Simulation summary

When FeNi2 (Cmcm, #63) is calculated with HISS, the net magnetization is 1.58 μ_B/atom. In the lab, FeNi2 (alloy, Fm-3m) shows a saturation moment per atom of 1.444 μB (2 K, SQUID). We ran r2SCAN on a neutral Si-on-Pd antisite (site 1 of 3) in Sr2MgPd4Si3 (P-4m2) (40-atom cell) and found that its average nearest-neighbor outward relaxation at the defect site is 0.002 Å and its displacement d_max of the most displaced host atom is 0.074 Å. We ran LAK on ordered Hf0.5Ti0.5Si (C2, #5) (remark: doubtful: it includes the strain energy of another functional's geometry) and found that its ΔH_mix relative to TiSi (Cmcm) and HfSi (Cmcm) is 23.80 meV/atom. We ran HSE06 on the (110) surface plane of Hf2MnRh (P4/mmm, #123) (11.2 Å slab) and found that its computed E_g is 0.00 eV.